Calculated properties

compound & symmetry & measured & method & remark & result \\
\hline
BiLu₂O₆Sb & R3 & - & DFT-HSE06 & - & calculated band gap 4.34 eV \\
ISSb & P3m1 & - & r²SCAN+rVV10 & without LO-TO splitting & top optical phonon 254 cm⁻¹ \\
CaIS₂Sb & C2/m & - & rev-vdW-DF2 & - & energy of formation -1.11 eV per atom \\
ILaS & Pmmn & - & DFT-HSE06 & - & calculated least direct gap 3.81 eV \\
Cs₃F₁₂IP₂ & R-3c & - & r²SCAN+rVV10 & - & net moment 0.00 μB per atom \\
LiMg₂Sn₂Y & P-3m1 & - & DFT-r2SCAN & - & volume 23.4 Å³ per atom \\
CuHf₂Sb₃ & P-4m2 & volume = 22.03 Å³/atom (diffraction) & DFT-r2SCAN & - & volume 21.7 Å³ per atom \\
Hf₂KN₃ & I4/mmm & - & DFT-r2SCAN & - & mean electron mass 0.34 electron masses \\
Cl₄Na₂Pd & C2/m & - & DFT-HSE06 & - & calculated band gap 2.73 eV \\
Na2Pt2B & P4/mbm & - & r²SCAN, for the best-conducting or the mean polarisation & - & energy of the lowest plasmon for the best-conducting or the mean polarisation 1.06 eV \\
zircon-type GeO₄Th & - & volume = 14.24 Å³/atom (diffraction) & r²SCAN, at 300 K with vibrations & - & volume at 300 K with vibrations by r2SCAN 14.46 Å³ per atom \\
AcSbTe & I4/mmm & - & DFT-r2SCAN & - & net moment 0.00 μB per atom \\